Simulation summary

## tetragonal PbBI5 (P4/n, No. 85)
r2SCAN+rVV10 results
V/N: 39 Å³/atom

## monoclinic Sn2NaSbS4 (Cm, No. 8)
r2SCAN results
calculated minimum direct band gap: 1.56 eV

## Rb2Pb2O3 (R32)
HSE06 results
V/N: 25 Å³/atom

## Re3H (P6322)
r2SCAN results
V/N: 11 Å³/atom

## cubic Tl3PdI (Pm-3m, No. 221)
r2SCAN+rVV10 results
energy relative to the most stable decomposition products: 35 meV per atom
total DOS at the Fermi energy: 0.20 per eV per atom

## Li5VO2F4 (P31m)
r2SCAN+U results
E_form: -2.9 eV atom⁻¹

## rhombohedral BeK4Sb2 (R-3m, No. 166)
HSE06 results
calculated energy band gap: 1.7 eV

## 4Hb-tantalum disulfide (P63/mmc, No. 194), wavelength: 633, thickness: 10
r2SCAN+rVV10, for the best-conducting or the mean polarisation results
remark: above a zero of ε1 at 1.45 eV that is too damped to count
energy of the lowest-lying plasmon mode for the most conducting or the mean polarization: 22.15 eV

## cubic Al3ZnPt2 (Pn-3m, No. 224)
r2SCAN+rVV10 results
V/N: 17 Å³/atom

## triclinic ordered In2Te0.5Se2.5 (P1, No. 1)
r2SCAN+rVV10 results
V/N: 30 Å³/atom

## Ni2PtSi (I4/mcm)
PBE results
V/N: 12 Å³/atom

## tetragonal ZnLi6O4 (P42/nmc, No. 137)
r2SCAN+rVV10 results
V/N: 9 Å³/atom

## elpasolite BiNaCs2F6
HSE06, of the electrons alone, at long wavelengths results
linear birefringence: 0.000
refractive index: 1.520

## KH (Pm-3m)
HSE06+D3 results
V/N: 18 Å³/atom
experiment: KH (Fm-3m): volume 23.15 Å³/atom (diffraction)

## tetragonal Ag2KPS4 (I-42m, No. 121), gap: HSE06, wavelength: 1064, thickness: 500
an independent-particle absorption spectrum (r2SCAN, shifted to HSE06's gap) results
calculated absorption onset relative to the band gap: 1.15 eV
polarization anisotropy of the absorption onset: 0.10 eV
α(1064 nm): 0.00 per μm
theoretical maximum solar cell efficiency for a film 500 nm thick: 1.3 %
1064 nm refractive index: 2.33
birefringence at 1064 nm: 0.139

## cubic AlAc3C (Pm-3m, No. 221)
r2SCAN results
calculated density: 7.38 g/cm^3
cohesive energy Ec: 4.46 eV atom⁻¹
total DOS at the Fermi energy: 0.499 per eV per atom

## tetragonal LiC2O2 (I4/m, No. 87)
HSE06, on the structure from r2SCAN, of the electrons alone, at long wavelengths results
birefringence Δn calculated with HSE06: 0.346
n (HSE06): 1.540

## Ba2MgMoO6 (Fm-3m)
r2SCAN with independent particles and HSE06's gap results
IPA optical dielectric constant: 4.82
Vd: 17.0
polarization anisotropy of the absorption onset: 0.00 eV
theoretical maximum solar cell efficiency for a film 500 nm thick: 0.5 %
α(589 nm): 0.00 per μm

## cubic Pb3Tl (Pm-3m, No. 221)
isotropic Eliashberg theory in PBEsol results
isotropic Migdal–Eliashberg critical temperature: 4.1 K

## PtHf2Se4S2 (C2/m)
r2SCAN+D4 results
E_form: -1.2 eV atom⁻¹

## hexagonal Hf2GeP (P63/mmc, No. 194)
r2SCAN results
V/N: 19 Å³/atom

## hexagonal BaLiAs (P63/mmc, No. 194)
HSE06 results
calculated energy band gap: 1.6 eV

## tetragonal NaCs2SbS4 (I-42m, No. 121)
r2SCAN+rVV10 results
V/N: 31 Å³/atom

## AgSiF5 (I-4)
an independent-particle absorption spectrum (r2SCAN+rVV10, shifted to HSE06's gap) results
remark: by direct transitions alone, 0.97 eV above the indirect gap
threshold energy hν for an absorption coefficient of 1 per micron: 5.95 eV

## CuAu-ordered copper indium sulfide
r2SCAN+rVV10 results
calculated density: 4.81 g/cm^3
cohesive energy Ec: 3.87 eV atom⁻¹
experiment: CuInS2 (chalcopyrite, I-42d): density 4.75 g/cm³

## monoclinic KSbBr4 (P2/c, No. 13)
r2SCAN+rVV10 with independent particles and HSE06's gap, at long wavelengths results
zero-frequency birefringence at the independent-particle level: 0.099
independent-particle refractive index in the long-wavelength limit: 2.10

## L12 ScAl3 (Pm-3m)
r2SCAN results
phonon-limited resistivity at 300 K along the most conductive direction (r2SCAN): 6.29 μΩ cm
maximum-to-minimum directional resistivity ratio from the r²SCAN functional: 1
phonon-limited resistivity at 77 K from the Ziman formula (r2SCAN): 0.45 μΩ cm
r2SCAN phonon-limited TCR at 300 K: 0.412 % per K
r2SCAN Drude scattering time τ at 300 K: 22.1 fs
r2SCAN plasma frequency: 5.93 eV

## monoclinic NiSi2P3 (Cm, No. 8)
PBEsol results
PBEsol orientation-averaged coefficient of linear thermal expansion α at 300 K in the full quasiharmonic approximation: 2.8 ppm/K
degree of compensation of positive thermal expansion by NTE modes at T = 300 K, calculated with PBEsol: 47 %

## monoclinic W2Tb2C3 (C2/m, No. 12)
PET-OMat, quasi-harmonic to first order, on a structure that the potential relaxed and DFT didn't results
direction-averaged linear CTE at 300 K (MLIP): 5.5 ppm/K
linear thermal expansivity α averaged over 300–1000 K with a machine-learned force field: 6.3 ppm/K
average Grüneisen parameter at 300 K from a machine-learning potential: 1.21
αV KT (300 K, ML potential): 2.69 MPa/K

## orthorhombic Tl2PO3 (Pbca, No. 61)
r2SCAN+rVV10 results
calculated density: 7.52 g/cm^3
energy relative to the most stable decomposition products: 34 meV per atom
cohesive energy Ec: 4.46 eV atom⁻¹

## tetragonal ordered HoAg2In0.5Al0.5 (P4/mmm, No. 123)
r2SCAN results
remark: 4f moments left out
magnetic moment per atom: 0.0 μB/atom

## epsilon-InSe (P-6m2)
r2SCAN+rVV10 results
E_form: -0.7 eV atom⁻¹
experiment: InSe (phase not stated): formation enthalpy -0.6115 eV/atom (298.15 K)